First-principles data

Crystal	Space group	Case	Functional	Remark	Result	experiment
rutile-type MnF2	-	point defect Fe_Mn, on 1 of 8 sublattice sites	DFT (PBEsol)	-	theoretical largest gap near EF 1.165 eV; theoretical HOMO-LUMO gap 0.189 eV	undoped MnF2 (rutile, P42/mnm): band gap 9.0 eV
(110)-oriented rocksalt PbTe surface	-	film thickness 4.6 Å	vdW-DF2	-	theoretical band gap Eg 1.04 eV	bulk PbTe (rock salt, Fm-3m): band gap 0.19 eV (4 K, earlier experiment)
HfTiCO	#160	point defect Zr_Ti, on 1 of 7 sublattice sites	r2SCAN+rVV10	-	density of states within about 0.4 eV of the Fermi energy 0.337 states/eV per atom	-
PtPdSi	I-4m2	(100) surface, 8.1 Å film	MACE-MPA-0 (machine-learned potential)	doubtful	E_surf 1.29 J/m^2	-
(001)-oriented B1 KI surface	-	film thickness 10.8 Å	HSE06@PBE	-	theoretical band gap Eg 4.81 eV	bulk KI (NaCl structure, Fm-3m): band gap 6.07 eV
β-RuP4	P-1	neutral P vacancy (site 2 of 6), 30-atom cell, P-rich	vdW-DF-cx	doubtful: it includes the strain energy of another functional's geometry	defect formation energy 3.12 eV	-
ordered Sc0.5In0.5N	-	thin (11-20)-oriented layer, approximately 8 Å thick, {110} in cubic notation, with arsenic replacing the outermost nitrogen	rev-vdW-DF2	-	WF 4.54 eV	-
Au3In2Ga4	#164	-	DFT (PBEsol)	-	lattice parameter a 4.431 Å; unit-cell parameter c 10.78 Å	-
In2Ga3N2As3	#44	-	MACE-MPA-0 (machine-learned potential)	-	atomic volume 20.2 Å³/atom	-
(100)-oriented ordered Cs0.5K0.5HF2 surface	#97	film thickness 14.8 Å	PBE+D3(BJ)	doubtful: it includes the strain energy of another functional's geometry	E_surf 0.18 J/m^2	-
ordered ZnTe0.25S0.75	#215	-	r2SCAN meta-GGA	-	highest zone-center phonon frequency of the computed cell 291.5 cm⁻¹; mixing energy relative to ZnTe and ZnS in the F-43m structure 55.35 meV/atom	-
CaF2-type CoSi2	-	-	DFT (PBEsol)	-	density of states within about 0.4 eV of the Fermi energy 0.356 states/eV per atom	-